DFT results

AuIn2 in Fm-3m, -1.5% biaxial strain in the (110) plane by TM (remark: doubtful) -> energy relative to the unstrained structure 2.547 meV atom⁻¹
Au2Ag6Bi in Immm by PBEsol -> mean atomic volume 18 Å³ per atom
tetragonal Hf2SiGeO8 in No. 119 by PBEsol -> bulk modulus B_0 225 GPa
2H-YCuO2 in P63/mmc, -2.4% biaxial strain in the (10-10) plane by PBEsol -> mean atomic volume 15 Å³ per atom
Na2CrO4 in R-3, -0.5% biaxial strain in the (0001) plane by HSE06 -> calculated bandgap 4.4 eV
rhombohedral HgInPS in No. 160 by PET-OMat-S (machine-learned potential) -> mean atomic volume 27 Å³ per atom
tetragonal ordered SrTe0.25Se0.75 in No. 123 by HSE06 -> mean atomic volume 33 Å³ per atom
B8 AlAs, +1% biaxial strain in the (0001) plane by mBEEF -> mean atomic volume 18 Å³ per atom [experiment: unstrained AlAs (F-43m): volume = 22.67 Å³/atom (diffraction)]
rhombohedral Sr2BiSbO6 in No. 148 by MACE-MPA-0 (machine-learned potential) -> softest optical mode frequency at q = 0 (negative if unstable) 63.19 cm^-1
orthorhombic intermetallic Ti3MoPb2 in No. 65 by WC -> electronic DOS in a window of about ±0.2 eV centered on the Fermi energy 0.808 states/eV per atom
rhombohedral intermetallic Ta3Ru4Zn in No. 166 by PBEsol (remark: without LO-TO splitting) -> maximum zone-center phonon frequency (no LO-TO splitting) 220 cm^-1
rhombohedral NbSeSH in No. 160, -4.5% uniaxial strain along [11-20] by HSE06+D3 -> calculated bandgap 2.1 eV
tetragonal hafnium niobium nitride (Hf4NbN4) in No. 87, at 20 GPa by PET-OMAD-S (machine-learned potential) -> mean atomic volume 11 Å³ per atom
Be2CuScTe4 in Ama2 by SevenNet-0+D3(BJ) (machine-learned potential) -> v_t (polycrystal) 1.382 km/s, Θ_D (elastic) 158.3 K
tetragonal intermetallic YSn3 in No. 123 by PBEsol -> ρ_calc 7.380 g cm⁻³, mean nearest-neighbor separation 3.264 Å, a-axis lattice constant 4.616 Å, c 4.701 Å, avg. NN distance at the Y site (12 neighbors) 3.284 Å
tetragonal intermetallic FeNi5 in No. 123 by PBEsol -> stiffness matrix element C13 178.0 GPa, stiffness matrix element C33 323.3 GPa, stiffness matrix element C44 147.8 GPa, largest on-site spin moment 2.572 μB, Voigt-Reuss-Hill Poisson ratio ν_VRH 0.295, longitudinal sound speed in the polycrystalline material 6.291 km/s
Pb3CdS3Se in R3m by r2SCAN -> mean atomic volume 26 Å³ per atom
InGa2AlP4 in I-4 by r2SCAN -> v_t (polycrystal) 3.566 km/s, Θ_D (elastic) 423.7 K
triclinic yttrium copper selenide (Y3CuSe6) in No. 2, +3% uniaxial strain along [001], other dimensions held by HSE06 -> energy relative to the unstrained structure 6.173 meV atom⁻¹, stress along the uniaxial loading direction (positive for tension) 2.544 GPa
tetragonal Rb2SCl4 in No. 139 by PBEsol -> mean atomic volume 31 Å³ per atom
rhombohedral ordered Cd0.4Hg0.6S in No. 160, -2.4% uniaxial strain along [1-100] by PBEsol -> mean atomic volume 25 Å³ per atom
orthorhombic lithium aluminum selenide (LiAlSe2) in No. 39 by r2SCAN (remark: doubtful) -> directional harmonic mean hole mass ⟨1/m_h*⟩⁻¹ 1.100 m₀
tetragonal potassium nickel oxide (K3NiO2) in No. 136, -2% biaxial strain in the (110) plane by r2SCAN (remark: doubtful: the average over energy may be far from the value at the Fermi level itself, and can even change the other way) -> electronic DOS in a window of about ±0.4 eV centered on the Fermi energy 0.467 states/eV per atom
CsMnCl3 in Pm-3m, -1.5% biaxial strain in the (001) plane by HLE17 -> magnetic moment per atom 0.0 μB per atom
NaLaPb2O6 in P4/mmm by optB88-vdW -> mean atomic volume 15 Å³ per atom
CuAl2-type FeGe2, +1.5% shear strain between [110] and [001] by AM05+SOC -> magnetic moment per atom 0.4 μB per atom
monoclinic Ba2Zn4Si3GeO14 in No. 6 by MACE-MPA-0 (machine-learned potential) -> formation enthalpy -2.5 eV per atom
rhombohedral indium gallium aluminum phosphide (In3GaAl3P7) in No. 160, -1% biaxial strain in the (0001) plane by MACE-MPA-0 (machine-learned potential) -> energy relative to the unstrained structure 2.441 meV atom⁻¹, mean in-plane stress σ_∥ (positive = tensile) -1.706 GPa
tetragonal molybdenum nitride (Mo2N) in No. 136 by WC -> formation enthalpy -0.5 eV per atom [experiment: Mo2N (I41/amd): formation enthalpy = -69.61 kJ/mol (powder, 298 K, combustion calorimetry)]
rhombohedral In3BP4 in No. 160 by GFN1-xTB (tight binding) -> mean atomic volume 23 Å³ per atom
rhombohedral Rh4Sb4SeS3 in No. 146, +3% biaxial strain in the (0001) plane by r2SCAN -> mean atomic volume 20 Å³ per atom
orthorhombic CoPtGeSi in No. 26, +5.4% shear strain between [001] and [100] by r2SCAN -> electronic DOS in a window of about ±0.2 eV centered on the Fermi energy 0.204 states/eV per atom, energy relative to the unstrained structure 13.40 meV atom⁻¹, shearing stress 5.750 GPa